rhombohedral aluminium fluoride, under an applied pressure of 10 GPa; DFT-PBEsol (remark: without LO-TO splitting); highest optical phonon frequency at Γ 696 cm^-1
KZnSb (P-6m2); DFT-PBEsol (remark: without LO-TO splitting); highest optical phonon frequency at Γ 211 cm^-1
BAl2P2As (I-4m2); DFT-PBEsol (remark: without LO-TO splitting); highest optical phonon frequency at Γ 629 cm^-1
CoTe (cobalt(II) telluride) (P6_3/mmc); DFT (LDA) (remark: without LO-TO splitting); highest optical phonon frequency at Γ 252 cm^-1
cubic lutetium dihydride, under biaxial strain of +0.75% in the (001) plane; DFT-PBEsol (remark: without LO-TO splitting); highest optical phonon frequency at Γ 1197 cm^-1 [experiment: unstrained LuH2 (Fm-3m): highest zone-centre phonon 1200 cm⁻¹ (powder, Raman spectroscopy)]
calcite-type cadmium carbonate; DFT-PBEsol (remark: without LO-TO splitting); highest optical phonon frequency at Γ 1389 cm^-1 [experiment: highest zone-centre phonon 1393 cm⁻¹ (powder, Raman at ambient conditions)]
Au2S (Pn-3m); DFT-PBEsol (remark: without LO-TO splitting); highest optical phonon frequency at Γ 409 cm^-1
hexagonal sodium phosphide (P6_3/mmc), under biaxial strain of -1% in the (0001) plane; DFT (r2SCAN) (remark: without LO-TO splitting); highest optical phonon frequency at Γ 250 cm^-1
NaNGeO (R3m); WC (remark: without LO-TO splitting); highest optical phonon frequency at Γ 1023 cm^-1
wurtzite BP (P63mc), at 6 GPa; DFT (LDA) (remark: without LO-TO splitting); highest optical phonon frequency at Γ 845 cm^-1 [experiment: BP (zinc blende, F-43m) at ambient pressure: highest zone-centre phonon 794 cm⁻¹ (300 K, Raman scattering)]
MoSi3C4 (P3m1); DFT-PBEsol (remark: without LO-TO splitting); highest optical phonon frequency at Γ 831 cm^-1
wurtzite indium antimonide; DFT-PBEsol (remark: without LO-TO splitting); highest optical phonon frequency at Γ 175 cm^-1 [experiment: InSb (F-43m): highest zone-centre phonon 184.8 cm⁻¹]
hexagonal close-packed magnesium, under biaxial strain of +4.5% in the (10-10) plane; EAM (force field) (remark: without LO-TO splitting); highest optical phonon frequency at Γ 209 cm^-1 [experiment: unstrained Mg (hcp, P63/mmc): highest zone-centre phonon 7.23 THz (290 K, Γ3+ mode, from force-constant fit to measured phonon data)]
HgZn2SeTe2 (I-4m2); Stillinger-Weber (force field) (remark: without LO-TO splitting); highest optical phonon frequency at Γ 304 cm^-1
W2Mo (P-3m1); DFT-PBEsol (remark: without LO-TO splitting); highest optical phonon frequency at Γ 231 cm^-1
YHg (Pm-3m); DFT-PBEsol (remark: without LO-TO splitting); highest optical phonon frequency at Γ 102 cm^-1